Calculated properties

Q: What does r2SCAN meta-GGA give for Ta3Nb4VN8 (space group Cm) ((001)-plane biaxial strain: +2.4%)?
A: The calculated band gap Eg is 0.00 eV.

Task: estimate the rSCAN result for Ti3Al3C5 (space group P63/mmc).
Answer: calculated band gap Eg 0.00 eV

Q: What does CHGNet 0.3.0 (machine-learned potential) give for CrFe3O6 (space group R3)?
A: The C44 is 58.18 GPa, the Poisson's ratio (Hill) is 0.322, the longitudinal wave speed cL in a polycrystal is 6.461 km s⁻¹, the aggregate shear-wave velocity VS is 3.309 km s⁻¹ and the Debye temperature ΘD from the average sound velocity is 503.5 K.

Task: estimate the r2SCAN meta-GGA result for Nb2Mo3 (space group I4/mmm).
Answer: density ρ 9.536 g/cm³, average nearest-neighbor distance ⟨dNN⟩ 2.759 Å, lattice parameter a 3.198 Å, cell length c 16.13 Å and average nearest-neighbor distance at the 8-coordinate Mo site 2.757 Å

Q: What does DFT (PBEsol) give for MoSiC2 (space group P63mc) (+2% (10-10) biaxial strain, out-of-plane dimension fixed)?
A: The electronic DOS in a window of about ±0.2 eV centered on the Fermi energy is 0.359 states/eV per atom, the strain energy Es is 14.70 meV per atom and the average in-plane normal stress (+ tensile, − compressive) is 9.916 GPa.

Task: estimate the GW (G0W0@PBE) result for In4SeS3 (space group Pm).
Answer: calculated minimum direct energy gap 2.039 eV

Q: What does r2SCAN meta-GGA give for TiNbRu2 (space group Fm-3m)?
A: The mean carrier speed at the Fermi energy is 3.532 10⁵ m/s.

Q: What does PBE+U give for Tb2CrMnO6 (space group P21/c)?
A: The formation energy per atom is -3.11 eV/atom.

Q: What does DFT (PBE) give for NbMo3N4 (space group P-6m2) (P-6m2 order with 12% unlike pairs)?
A: The electronic DOS in a window of about ±0.4 eV centered on the Fermi energy is 0.457 states/eV per atom and the energy relative to the P-3m1 ordering is -0.133 meV per atom.

Q: What does vdW-DF-C09 give for SbVS4 (space group P63/mmc) (on the lattice of SbVSe4)?
A: The magnetization M is 0.17 μB per atom.

Q: What does DFT (PBEsol) give for HfZrO4 (space group Pc) (-0.8% biaxial strain in the (001) plane)?
A: The CBM effective mass is 1.72 mₑ.

Q: What does PBE+D3 give for SnPI (space group Cm) (remark: doubtful: it includes the strain energy of another functional's geometry)?
A: The formation energy per atom is -0.12 eV/atom.

Task: estimate the DFT (PBE) result for ZnSiO3 (space group C2/m) (-1.6% biaxial strain in the (010) plane).
Answer: longest Zn–neighbour distance in the first coordination sphere 1.996 Å and out-of-plane strain normal to (010) 0.909 %

Q: What does PET-MAD-S 1.6 (machine-learned potential) give for LaCu2Sn2 (space group P4/nmm) (+1.5% uniaxial strain along [001])?
A: The average volume per atom is 21.4 Å³ per atom.
Experiment gives unstrained LaCu2Sn2 (P4/nmm) a volume of 20.94 Å³/atom (diffraction).

Q: What does PW91 give for a 2D sheet of NbSe2?
A: The electronic DOS in a window of about ±0.2 eV centered on the Fermi energy is 0.914 states/eV per atom.

Q: What does vdW-DF-cx give for CuSnO3 (space group R32) (remark: doubtful: the run may have ended in a false, metastable or unconverged electronic or spin state)?
A: The magnetization M is 0.00 μB per atom.

Task: estimate the DFT (PBE) result for Ta7Co3B8 (space group P6/mmm).
Answer: lattice parameter a 8.146 Å and cell length c 3.399 Å

Q: What does DFT-LDA give for Na2MgZnAs2 (space group P-4m2)?
A: The mh* (harmonic average over directions) is 0.162 mₑ, the G_Hill is 25.22 GPa, the modulus of elasticity (Hill average) is 63.24 GPa, the C11 is 97.47 GPa and the C12 is 12.51 GPa.

Q: What does HSE06@PBE give for In2GaAlN4 (space group P3m1) (P3m1-ordered, unlike-pair fraction 10%)?
A: The calculated band gap Eg is 1.34 eV.

Q: What does DFT-LDA give for hexagonal Sb2Te ((0001)-plane biaxial strain: +1%) (remark: doubtful)?
A: The electronic DOS in a window of about ±0.2 eV centered on the Fermi energy is 0.076 states/eV per atom.

Task: estimate the HSEsol result for MgBi2TiO6 (space group R-3).
Answer: calculated minimum direct energy gap 3.742 eV

Q: What does DFT (PBEsol) give for Ag3Br2I (space group I4/mmm)?
A: The formation energy per atom is -0.35 eV/atom.

Q: What does PET-OMat-S (machine-learned potential) give for RuCoSi4 (space group P4/mmm)?
A: The lowest optical phonon frequency at Γ (imaginary shown as negative) is 144.7 cm-1.

Q: What does DFT (PBE) give for Fe4NiBi2 (space group I4/mcm)?
A: The average volume per atom is 16.9 Å³ per atom.

Q: What does DFT (PBEsol) give for TiTaCo6 (space group P4/mmm)?
A: The electronic DOS in a window of about ±0.2 eV centered on the Fermi energy is 1.068 states/eV per atom.

Q: What does r2SCAN meta-GGA give for Zr3Ag (space group Pm-3m) (remark: without LO-TO splitting)?
A: The maximum zone-center phonon frequency (no LO-TO splitting) is 189 cm-1.

Task: estimate the DFT-LDA result for Al3InN4 (space group Pm-3m) (at a pressure of 6 GPa).
Answer: calculated band gap Eg 2.07 eV

Q: What does DFT (PBE) give for ZnSiN2 (space group P3m1) (+2.25% biaxial strain in the (0001) plane)?
A: The lattice parameter a is 3.142 Å, the cell length c is 5.222 Å, the density ρ is 4.519 g/cm³, the average nearest-neighbor distance ⟨dNN⟩ is 1.808 Å, the minimum first-shell coordination distance d_min of Zn is 1.975 Å and the longest Zn–neighbour distance in the first coordination sphere is 2.132 Å.

Q: What does BLYP give for CdAs (space group Fm-3m)?
A: The electronic DOS in a window of about ±0.2 eV centered on the Fermi energy is 0.609 states/eV per atom and the mean carrier speed at the Fermi energy is 8.496 10⁵ m/s.

Task: estimate the r2SCAN meta-GGA result for CsRbZrF6 (space group P-3m1) (remark: doubtful: the result may have an error that comes from the set-up or the analysis).
Answer: CBM effective mass 4.49 mₑ

Q: What does r2SCAN meta-GGA give for Na2O (space group Pn-3m) (same cell size and shape as Ag2O) (remark: without LO-TO splitting)?
A: The maximum zone-center phonon frequency (no LO-TO splitting) is 566 cm-1.

Task: estimate the MACE-MPA-0 (machine-learned potential) result for rocksalt VC (space group Fm-3m) (at a pressure of 3 GPa) (remark: without LO-TO splitting).
Answer: maximum zone-center phonon frequency (no LO-TO splitting) 478 cm-1